Mo$_{3}$RuCN (Imm2, no. 44) / DFT-PBEsol / K$_{0}$ 294 GPa
intermetallic VAl (Cmmm, no. 65) / DFT-r2SCAN / K$_{0}$ 155 GPa
intermetallic ZrZnSn (P6$_{3}$/mmc, no. 194) / MACE-MPA-0 (machine-learned potential) (remark: doubtful: it relaxed to a cell whose proportions differ from the given one's by over 8%) / K$_{0}$ 92 GPa
half-Heusler CoZrAs / DFT (LDA) / K$_{0}$ 179 GPa
Rb$_{2}$PBr$_{5}$ (I4mm, no. 107) / PET-OMat-S (machine-learned potential) / K$_{0}$ 9 GPa
MgSO$_{4}$ (Cmcm, no. 63) / DFT-r2SCAN / K$_{0}$ 80 GPa [experiment: bulk modulus 64.11 GPa (neutron powder diffraction to 6.4 GPa at room temperature)]
CdZr$_{4}$SiC$_{2}$ (P$\bar{6}$m2, no. 187) / SevenNet-0 (machine-learned potential) / K$_{0}$ 130 GPa
intermetallic Co$_{4}$PdPt$_{3}$ (I4/mmm, no. 139) / DFT-PBEsol / K$_{0}$ 241 GPa
gallium niobium oxide GaNbO$_{4}$ (I$\bar{4}$, no. 82) / PET-OMAD-S (machine-learned potential) / K$_{0}$ 90 GPa
magnesium cadmium mercury telluride MgCdHg$_{4}$Te$_{6}$ (P3m1, no. 156) / DFT-PBEsol / K$_{0}$ 41 GPa
lithium magnesium gallium oxide LiMgGaO$_{3}$ (Imm2, no. 44) / PET-OMat-S (machine-learned potential) / K$_{0}$ 130 GPa
Al$_{2}$AsPSe$_{8}$ (C2, no. 5) / rVV10 / K$_{0}$ 21 GPa
CaIrCu (Imma) / PET-OMAD-S (machine-learned potential) / K$_{0}$ 122 GPa
calcium tin telluride CaSnTe$_{2}$ (R$\bar{3}$m, no. 166) / PET-MAD-S 1.6 (machine-learned potential) / K$_{0}$ 39 GPa
NiSrSeO$_{6}$ (P312, no. 149) / HISS+SOC / K$_{0}$ 134 GPa
sodium barium arsenide NaBaAs (F$\bar{4}$3m, no. 216) / PET-OMat-S (machine-learned potential) / K$_{0}$ 25 GPa
potassium cadmium bismuth chloride KCdBiCl$_{6}$ (P312, no. 149) / PET-OMAD-S (machine-learned potential) / K$_{0}$ 14 GPa
ordered Cd$_{0.5}$Hg$_{0.25}$Zn$_{0.25}$Se (R3m, no. 160) / PET-MAD-S 1.6 (machine-learned potential) / K$_{0}$ 50 GPa
ordered Rb$_{0.5}$K$_{0.5}$ZnAs (P$\bar{3}$m1, no. 164) / DFT-PBEsol / K$_{0}$ 35 GPa
ZnCu$_{2}$SiS$_{3}$Se (Cm, no. 8) / PET-MAD-S 1.6+D3(BJ) (machine-learned potential) / K$_{0}$ 82 GPa
SnTiS$_{2}$Te$_{2}$ (P3m1, no. 156) / optPBE-vdW / K$_{0}$ 27 GPa
CuSrLiClF$_{5}$ (P1, no. 1) / SevenNet-0 (machine-learned potential) / K$_{0}$ 44 GPa
CdHe2TiF6 (Fm-3m) / DFT (LDA) / K$_{0}$ 89 GPa
In$_{3}$CuP$_{2}$Se$_{2}$ (P$\bar{4}$m2, no. 115) / DFT (LDA) / K$_{0}$ 71 GPa
barium tin oxide Ba$_{2}$SnO$_{4}$ (Pbam, no. 55) / PET-OMat-S (machine-learned potential) / K$_{0}$ 88 GPa
Ir4Fe (R-3m) / PET-OMat-S (machine-learned potential) / K$_{0}$ 252 GPa
MgYAuGa (F-43m) / PET-MAD-S 1.6 (machine-learned potential) / K$_{0}$ 70 GPa
ordered Mg$_{0.8}$Zn$_{0.2}$S$_{0.8}$Te$_{0.2}$ (Imm2, no. 44) / DFT-PBEsol / K$_{0}$ 55 GPa
intermetallic Zr$_{2}$VIn$_{3}$ (R$\bar{3}$m, no. 166) / DFT-PBEsol / K$_{0}$ 112 GPa
ordered AlP$_{0.5}$As$_{0.5}$ (I$\bar{4}$2d, no. 122) / DFT-PBEsol / K$_{0}$ 79 GPa
ordered Mg$_{0.5}$Cd$_{0.25}$Zn$_{0.25}$Se$_{0.5}$S$_{0.5}$ (C2, no. 5) / DFT-PBEsol / K$_{0}$ 57 GPa
intermetallic TiNbMo$_{2}$ (Pm, no. 6) / PET-OMat-S (machine-learned potential) / K$_{0}$ 186 GPa